Simulation summary

* SrBiO2I in Cmcm, +1% biaxial strain in the (010) plane: DFT-PBEsol lattice constant a 5.917 Å, lattice constant b 13.26 Å, lattice constant c 5.800 Å, density 6.647 g/cm³, mean distance to the nearest neighbour 2.539 Å, shortest distance from I to its first shell of neighbours 3.523 Å; vs measured: SrBiO2I (Cmcm): a = 5.872, b = 13.534, c = 5.736 Å (diffraction, on the paper's own axes)